Calculated properties

At the HSE06 level, SrCd4Se2S3 (Immm) shows a computed direct gap E_g,dir of 1.587 eV.
According to HSE06, GdIrSi3 (I4mm) has a total magnetic moment per atom of 1.4 Bohr magnetons per atom.
According to PBEsol, TaNi6Sn (P4/mmm) has an atomic volume of 12 Å³/atom.
At the HSE06 level, BaNiGe (P4/nmm) shows a density of electronic states g(E) within roughly 0.2 eV on either side of the Fermi level of 0.574 states/eV per atom.
According to LDA, TaAl2Cu (P4/mmm) has a density of electronic states g(E) within roughly 0.2 eV on either side of the Fermi level of 0.251 states/eV per atom and a mean magnitude of the group velocity on the Fermi surface of 6.632 10⁵ m/s.
According to PET-MAD-S 1.6 (machine-learned potential), NaSrAlF6 (P312) has a ΔH_f of -3.8 eV per atom.
According to optB88-vdW, AgIn2 (P6_3/mmc) has a density of electronic states g(E) within roughly 0.2 eV on either side of the Fermi level of 0.369 states/eV per atom.
According to PET-OMAD-S (machine-learned potential), SrGa2Al4 (Cmmm) has a K_0 of 58 GPa.
According to HSE06, VNi5 (P-1) has a computed bandgap of 0.0 eV.
At the r2SCAN level, RuNi2Cu (P-6m2) (-0.5% biaxial strain in the (11-20) plane) shows a lowest ω_opt(Γ) (< 0 if imaginary) of 98.29 cm^-1.
At the r2SCAN level, Pd2CuSn4 (R-3m) (at 1 GPa) shows an atomic volume of 21 Å³/atom.
At the PBEsol level, RbC (P-62m) shows a mean electronic dielectric constant ε_∞ of 2.844, a polarization-averaged long-wavelength refractive index of 1.687 and a Δn (n_e − n_o) of 0.091.
According to PBEsol, MgCu (P4/mmm) has a resistivity ρ at 300 K of 4 μΩ cm.
At the PBEsol+DMFT level, Zr3MoSi2 (Fmm2) shows a maximum long-time d-shell magnetic moment in the paramagnetic phase of 0.129 μB, a largest instantaneous d-shell magnetic moment of 1.795 μB and a quasiparticle mass enhancement 1/Z of 1.043.
At the GW (G₀W₀@PBE) level, RbBr3 (P-1) (on the lattice of KBr3) shows a computed direct gap E_g,dir of 4.070 eV.
According to PET-OMAD-S (machine-learned potential), TiMo (Cmmm) has a shear modulus (VRH average) of 41.54 GPa, an E_VRH of 115.2 GPa, a ν_VRH of 0.387, a longitudinal wave speed c_L in a polycrystal of 5.380 km/s, a S-wave velocity of the polycrystalline material of 2.312 km/s and a θ_D from the mean sound velocity of 312.9 K.
At the SOGGA level, hexagonal GaTe (P6_3/mmc) (+2.4% uniaxial strain along [1-100], other dimensions held) shows a computed bandgap of 0.2 eV. Experiment gives GaTe (P63/mmc) a smallest direct gap of 1.45 eV (film, optical transmission).
At the LDA level, VRh3 (Pm-3m) (+2.4% uniaxial strain along [001]) shows an atomic volume of 13 Å³/atom. When unstrained VRh3 (Pm-3m) is measured, the volume is 13.66 Å³/atom (diffraction).
According to PBEsol, hexagonal VSi2 has a phonon-limited basal-plane resistivity at 300 K of 61.86 μΩ cm, a c-axis ρ_e-ph at 300 K of 32.61 μΩ cm, a dimensionless electron–phonon coupling λ_el-ph of 0.369 and a mean free path l_e of conduction electrons at 300 K of 4.235 nm. In the lab, VSi2 (P6422) shows a resistivity of 59.6 μΩ cm (CrSi2 type, single crystal, in the basal plane, 298 K) and a resistivity of 34.1 μΩ cm (CrSi2 type, single crystal, along c, 298 K).
At the HSE06 level, CdPb2SeTe2 (I-4m2) (on the lattice of CdHg2SeTe2) shows a computed direct gap E_g,dir of 0.790 eV.
According to HSEsol, CoBiS (Pmn21) has a shear modulus (VRH average) of 81.54 GPa, an E_VRH of 198.9 GPa, a ν_VRH of 0.219, a longitudinal wave speed c_L in a polycrystal of 4.884 km/s, a S-wave velocity of the polycrystalline material of 2.928 km/s and a θ_D from the mean sound velocity of 371.8 K.
According to r2SCAN, Sr2CrNbO6 (C2/m) (+1% uniaxial strain along [010]) (remark: not the ground state) has a total magnetic moment per atom of 0.3 Bohr magnetons per atom.
According to HSE06, Ti2NbRh3 (P4/mmm) has a lowest ω_opt(Γ) (< 0 if imaginary) of 55.79 cm^-1.
At the r2SCAN level, ordered Sn0.1Ge0.1Si0.8 (Cm) shows an average distance between Ge and its 4 nearest neighbours of 2.416 Å and an average distance between Sn and its 4 nearest neighbours of 2.561 Å.